First-principles data

Crystal & Space group & System & Theory & Remark & Result & experimental value \\
\hline
orthorhombic palladium monosilicide & - & (001) in-plane biaxial strain of +1.5% & PBEsol & - & DOS near E_F (about ±0.2 eV) 0.246 states/eV per atom & - \\
ZrTi3O8 & P-4m2 & -3% uniaxial strain along [001] & PBEsol & - & computed band gap 1.90 eV & - \\
MnP-type NiSi & Pnma & - & LDA & - & longest center-to-vertex distance in the Si coordination polyhedron 2.648 Å & - \\
HgBa2CdO4 & P4/mmm & - & PW91 & - & DOS near E_F (about ±0.2 eV) 0.150 states/eV per atom & - \\
K4CdP2 & R-3m, #166 & uniaxially strained by +2% along [0001] & LDA & - & min. optical phonon freq. at Γ (imag. as negative) 55.58 cm^-1 & - \\
CdSiAsCl & P3m1, #156 & - & LDA & doubtful & DOS near E_F (about ±0.2 eV) 0.227 states/eV per atom & - \\
SiGe & P3m1, #156 & - & LDA & - & bulk modulus 86 GPa & - \\
K2MoCl6 & Fm-3m & - & revPBE & - & magnetic moment 0.22 μ_B/atom & - \\
Hf2SnSiO8 & I-4m2, #119 & (001) in-plane biaxial strain of +2% & PBEsol & - & cell volume per atom 12.2 Å^3/atom & - \\
PtNi3Si4 & R3, #146 & (0001) in-plane biaxial strain of -4.5% & PBE & - & DOS near E_F (about ±0.2 eV) 0.461 states/eV per atom; ΔE vs. the undeformed cell 32.35 meV atom⁻¹; mean in-plane stress (negative in compression) -8.840 GPa & - \\
PbMgS2 & P3m1 & - & r2SCAN & - & computed E_g^dir 1.882 eV & - \\
ZnSnGe2O7 & C2, #5 & - & vdW-DF-C09 & - & min. optical phonon freq. at Γ (imag. as negative) -57.92 cm^-1 & - \\
titanium orthosilicate & Cmmm, #65 & - & LAK & - & hole effective mass (harmonic mean over directions) 1.741 m_e & - \\
MnFeNi2 & I-4m2, #119 & biaxially strained by +3.6% in the (001) plane, cell otherwise fixed & r2SCAN & not the ground state & computed band gap 0.00 eV & - \\
Ru4IrCu3Al6 & Amm2 & - & LDA & - & DOS near E_F (about ±0.4 eV) 0.498 states/eV per atom & - \\
GeSi3 & P-4m2 & - & MACE-MPA-0 (machine-learned potential) & - & polycrystalline shear modulus in the Voigt-Reuss-Hill approximation 45.68 GPa; VRH-averaged elastic modulus E 115.1 GPa; C11 150.7 GPa; C12 28.00 GPa; C13 59.93 GPa; C33 122.3 GPa & - \\
HfZr2TaO8 & P-4m2 & -2% biaxial strain in the (100) plane & PBEsol & - & unit-cell parameter c 9.994 Å; crystal density 8.788 g/cm^3; average nearest-neighbor distance 2.071 Å; smallest first-neighbour distance of zirconium 2.067 Å; longest center-to-vertex distance in the Zr coordination polyhedron 2.325 Å; out-of-plane strain normal to (100) 1.571 % & - \\
K2NaV3O9 & Pm, #6 & - & PBE+U & - & a-axis lattice constant 9.148 Å; b 3.339 Å; unit-cell parameter c 15.05 Å; β (conventional cell) 105.9 deg & - \\
Ca2PI & R-3m, #166 & uniaxially strained by +2.4% along [11-20] & PBE & - & a-axis lattice constant 4.319 Å; unit-cell parameter c 22.32 Å; crystal density 3.243 g/cm^3; average nearest-neighbor distance 2.987 Å; smallest first-neighbour distance of calcium 2.851 Å; longest center-to-vertex distance in the Ca coordination polyhedron 2.886 Å & unstrained Ca2PI (R-3m): a = 4.31 Å \\
KInBr2 & P-3m1, #164 & - & PET-OMAD-S (machine-learned potential) & - & C44 10.73 GPa; ν_VRH 0.355; polycrystalline longitudinal elastic wave velocity v_l 2.600 km s⁻¹; S-wave velocity of the polycrystalline material 1.232 km s⁻¹; Debye temperature from elastic constants 126.2 K & - \\
LaAgO2 & P6_3/mmc, #194 & at p = 20 GPa & PBE & - & a-axis lattice constant 3.604 Å; unit-cell parameter c 11.97 Å; crystal density 6.877 g/cm^3; average nearest-neighbor distance 2.052 Å; smallest first-neighbour distance of lanthanum 2.322 Å; longest center-to-vertex distance in the La coordination polyhedron 2.322 Å & - \\
GaAl2Sb2As & Cm, #8 & - & PBEsol & - & crystal density 4.559 g/cm^3; average nearest-neighbor distance 2.543 Å; a-axis lattice constant 18.41 Å; b 4.239 Å; unit-cell parameter c 8.481 Å; β (conventional cell) 103.3 deg & - \\
Y2O3 & R-3c & -0.8% biaxial strain in the (11-20) plane & WC & - & ΔE vs. the undeformed cell 1.283 meV atom⁻¹; mean in-plane stress (negative in compression) -1.782 GPa & - \\
Gd8O8S3Te & P4/mmm, #123 & - & PBE+U & - & a-axis lattice constant 3.876 Å; unit-cell parameter c 24.61 Å & - \\
VMoSSe3 & P3m1 & on the lattice of WMoSSe3 & rVV10 & doubtful & DOS near E_F (about ±0.2 eV) 0.150 states/eV per atom; electron spin polarization in an energy window around E_F -32.10 %; maximum atom-resolved spin moment 0.930 Bohr magnetons & - \\
InGaNAs & P3m1 & +3% uniaxial strain along [0001] & PBEsol & - & a-axis lattice constant 3.722 Å; unit-cell parameter c 6.373 Å; crystal density 5.938 g/cm^3; average nearest-neighbor distance 2.142 Å; smallest first-neighbour distance of arsenic 2.395 Å; longest center-to-vertex distance in the As coordination polyhedron 2.702 Å & - \\
Mg2BVO6 & R3, #146 & uniaxially strained by -3% along [11-20] & PBEsol & - & average Poisson strain 0.810 % & - \\
CdNiCl4 & I-4 & - & PBEsol & - & formation enthalpy -0.74 eV/atom & - \\
LaTaSe4 & Cmc2_1, #36 & at p = 1 GPa & r2SCAN & - & cell volume per atom 26.1 Å^3/atom & - \\
Cu2Cr3O7 & P21/m & - & r2SCAN & - & maximum atom-resolved spin moment 2.760 Bohr magnetons & - \\
ZrSnO4 & P-3m1 & -1.5% biaxial strain in the (0001) plane & PET-OMat-S+D3(BJ) (machine-learned potential) & - & ΔE vs. the undeformed cell 8.018 meV atom⁻¹; mean in-plane stress (negative in compression) -6.247 GPa & - \\
HfZrSi2O8 & I-4, #82 & - & MACE-MPA-0 (machine-learned potential) & - & cell volume per atom 10.1 Å^3/atom & - \\